γ-lithium aluminate | DFT-HSE06 | lattice constant a 5.169 Å | lattice constant c 6.233 Å [measured: a = 5.159, c = 6.27 Å (345 K, diffraction)]
manganese aluminate spinel | r²SCAN0 | lattice constant a 8.152 Å [measured: a = 8.258 Å (galaxite, spinel, 298 K, X-ray diffraction)]